compound  symmetry  functional  result  lab value
orthorhombic Lu<sub>2</sub>Mo<sub>3</sub>O<sub>12</sub>  Fmm2, #42  HSE  computed E<sub>g</sub>^dir 4.31 eV  -
Rb2AuBi  Cmcm  HSE  computed E<sub>g</sub>^dir 1.49 eV  -
tetragonal TeO<sub>2</sub>  P4<sub>2</sub>/ncm, #138  HSE  computed E<sub>g</sub>^dir 4.13 eV  TeO2 (alpha-TeO2 (paratellurite), P41212): smallest direct gap 3.79 eV (powder, diffuse reflectance spectroscopy)
orthorhombic Al(SO<sub>4</sub>)F  Pnma, #62  HSE  computed E<sub>g</sub>^dir 8.46 eV; mass density 3.11 g/cm^3; energy relative to the most stable decomposition products 8 meV per atom  -
cubic Cs<sub>3</sub>CoF<sub>6</sub>  Fm-3m, #225  HSE  computed E<sub>g</sub>^dir 5.49 eV  -
monoclinic Rb<sub>2</sub>CuTaS<sub>4</sub>  C2, #5  r²SCAN+rVV10  computed E<sub>g</sub>^dir 2.70 eV  -
monoclinic Sr<sub>2</sub>LuBiO<sub>6</sub>  P2<sub>1</sub>/c, #14  HSE  computed E<sub>g</sub>^dir 3.90 eV  -
triclinic K<sub>3</sub>ReO<sub>2</sub>(CN)<sub>4</sub>  P-1, #2  HSE  computed E<sub>g</sub>^dir 3.93 eV  -